First-principles data

1. tetragonal calcium titanate perovskite, +1.2% biaxial strain in the (001) plane: DFT-PBE cell volume per atom 11.7 A^3/atom [observed: unstrained CaTiO3 (I4/mcm): volume 11.76 Å³/atom (298 K, diffraction)]
2. Ir3O8Ti [C2/m], at 2.5 GPa: vdW-DF cell volume per atom 11.1 A^3/atom